DFT results

LDA gives AgPd2Sn4 (R-3m) (remark: doubtful) a density of states N(E) averaged over approximately E_F ± 0.2 eV of 0.342 states/eV per atom. GGA-PBEsol predicts that UBiTe (P4/nmm) has a density of states N(E) averaged over approximately E_F ± 0.2 eV of 2.486 states/eV per atom, a spin polarisation in the vicinity of the Fermi level of 89.24 % and a highest spin magnetic moment among all atomic sites of 2.508 μ_B. r2SCAN+rVV10 gives RhFe7 (Fm-3m) (on the lattice of RhNi7) a density of states N(E) averaged over approximately E_F ± 0.2 eV of 0.799 states/eV per atom, a spin polarisation in the vicinity of the Fermi level of -64.54 % and a highest spin magnetic moment among all atomic sites of 2.844 μ_B. mBEEF predicts that YLaAl4 (F-43m) has a density of states N(E) averaged over approximately E_F ± 0.2 eV of 0.614 states/eV per atom. r²SCAN gives ZrTiGe (P-62m) (at 10 GPa) a density of states N(E) averaged over approximately E_F ± 0.2 eV of 0.553 states/eV per atom. r²SCAN gives HfTiIr2Co2Ga2 (P-4m2) a density of states N(E) averaged over approximately E_F ± 0.2 eV of 0.279 states/eV per atom, a spin polarisation in the vicinity of the Fermi level of 90.52 %, a highest spin magnetic moment among all atomic sites of 1.294 μ_B and an orbital magnetic moment of the most magnetic element of 0.019 μ_B. mBEEF predicts that Ti2Co3Cu (R-3m) (remark: doubtful) has a density of states N(E) averaged over approximately E_F ± 0.2 eV of 0.775 states/eV per atom, a spin polarisation in the vicinity of the Fermi level of -18.66 % and a highest spin magnetic moment among all atomic sites of 1.521 μ_B. MGGAC gives Y2WMoGe2C (Cm) (ε = +3% along [001], all other strain components zero) (remark: doubtful: the average over energy may be far from the value at the Fermi level itself, and can even change the other way) a density of states N(E) averaged over approximately E_F ± 0.2 eV of 0.263 states/eV per atom. OFR2 predicts that VFe2 (I4/mmm) (remark: doubtful) has a density of states N(E) averaged over approximately E_F ± 0.2 eV of 0.570 states/eV per atom, an average v_F of 3.820 10⁵ m/s, a spin polarisation in the vicinity of the Fermi level of 6.74 % and a highest spin magnetic moment among all atomic sites of 2.137 μ_B. GGA-PBEsol gives Pd7Al (I4/mmm) (under biaxial strain of +1.6% in the (001) plane, other dimensions fixed) a density of states N(E) averaged over approximately E_F ± 0.2 eV of 1.175 states/eV per atom and a direction-averaged in-plane stress σ_ip (positive for tension) of 6.077 GPa. OFR2 predicts that Ti3C2 (P-3m1) has a density of states N(E) averaged over approximately E_F ± 0.2 eV of 0.659 states/eV per atom. LAK gives TiZr2Cu (P4mm) (lattice fixed to that of TiMo2Cu) a density of states N(E) averaged over approximately E_F ± 0.2 eV of 1.220 states/eV per atom and an average v_F of 3.206 10⁵ m/s. r2SCAN+D3(BJ) predicts that PdV2S2Se4 (C2/m) has a density of states N(E) averaged over approximately E_F ± 0.2 eV of 0.259 states/eV per atom. rMS-RPBEl gives ZrIr7 (Fm-3m) (+2% uniaxial strain along [110]) a density of states N(E) averaged over approximately E_F ± 0.2 eV of 0.746 states/eV per atom. GGA-PBEsol predicts that Lu2ZnSi2 (Immm) has a density of states N(E) averaged over approximately E_F ± 0.2 eV of 0.590 states/eV per atom. GGA-PBEsol gives Hf3RuRh2 (P4/mmm) a density of states N(E) averaged over approximately E_F ± 0.2 eV of 0.741 states/eV per atom. r²SCAN predicts that Ti4W5 (I4/mmm) has a density of states N(E) averaged over approximately E_F ± 0.2 eV of 1.179 states/eV per atom. WC predicts that In2Ga3As2Bi3 (Imm2) has a density of states N(E) averaged over approximately E_F ± 0.2 eV of 0.098 states/eV per atom. LDA gives W5TiNi2 (P-4m2) a density of states N(E) averaged over approximately E_F ± 0.2 eV of 1.191 states/eV per atom. r²SCAN predicts that C11b NbSi2 (I4/mmm) has a density of states N(E) averaged over approximately E_F ± 0.2 eV of 0.287 states/eV per atom, an average v_F of 7.316 10⁵ m/s, a Voigt–Reuss–Hill shear modulus of 140.9 GPa, a VRH-averaged elastic modulus E of 334.6 GPa, an energy per atom referenced to the P6422 structure of 118.1 meV per atom and a polycrystalline Poisson's ratio ν (Hill average) of 0.188. When NbSi2 (P6222) is measured, the shear modulus is 153.2 GPa (single crystal, resonant ultrasound spectroscopy) and the Young's modulus is 362 GPa. When NbSi2 (P6422) is measured, the Poisson's ratio is 0.18 (single crystal, isotropic average of resonant ultrasound elastic constants). vdW-DF-cx gives ZrW2VSi4 (C2/m) a density of states N(E) averaged over approximately E_F ± 0.2 eV of 0.634 states/eV per atom. vdW-DF gives Ag2CuAl4 (R-3m) (on the lattice of Ni2CuAl4) a density of states N(E) averaged over approximately E_F ± 0.2 eV of 0.154 states/eV per atom. r2SCAN+SOC predicts that LaMn2SiGeC (P4mm) has a density of states N(E) averaged over approximately E_F ± 0.2 eV of 0.462 states/eV per atom, a highest spin magnetic moment among all atomic sites of 3.168 μ_B and a maximum magnitude of the site-projected orbital moment of 0.006 μ_B. r²SCAN predicts that TiMoPtSi3 (Amm2) (under uniaxial strain of +2.4% in the [001] direction) has a density of states N(E) averaged over approximately E_F ± 0.2 eV of 0.534 states/eV per atom. HSE gives TiGe2 (I4/mmm) a density of states N(E) averaged over approximately E_F ± 0.2 eV of 0.701 states/eV per atom and an average v_F of 5.471 10⁵ m/s. r²SCAN gives Pt4CoAl5 (P4/mmm) ([001], [100] shear strain component = +4.5%) a density of states N(E) averaged over approximately E_F ± 0.2 eV of 0.307 states/eV per atom, a spin polarisation in the vicinity of the Fermi level of 6.14 % and a highest spin magnetic moment among all atomic sites of 1.047 μ_B. LDA gives PtPd6Au (P4/mmm) a density of states N(E) averaged over approximately E_F ± 0.2 eV of 1.948 states/eV per atom. r²SCAN gives AgIn8 (I4/mmm) a density of states N(E) averaged over approximately E_F ± 0.2 eV of 0.422 states/eV per atom. MN12-L predicts that Pt5Ag (P-62m) has a density of states N(E) averaged over approximately E_F ± 0.2 eV of 1.494 states/eV per atom. WC predicts that rock-salt InSb (Fm-3m) has a density of states N(E) averaged over approximately E_F ± 0.2 eV of 0.641 states/eV per atom and an average v_F of 9.990 10⁵ m/s. r²SCAN predicts that Ir3CuAl3 (R3m) (-2.4% (10-10) biaxial strain) has a density of states N(E) averaged over approximately E_F ± 0.2 eV of 0.561 states/eV per atom, a strain energy per atom of 22.32 meV per atom and a direction-averaged in-plane stress σ_ip (positive for tension) of -11.06 GPa. LDA (VWN) predicts that Ti2TaCu6 (P6/mmm) (P = 4.5 GPa) has a density of states N(E) averaged over approximately E_F ± 0.2 eV of 0.494 states/eV per atom.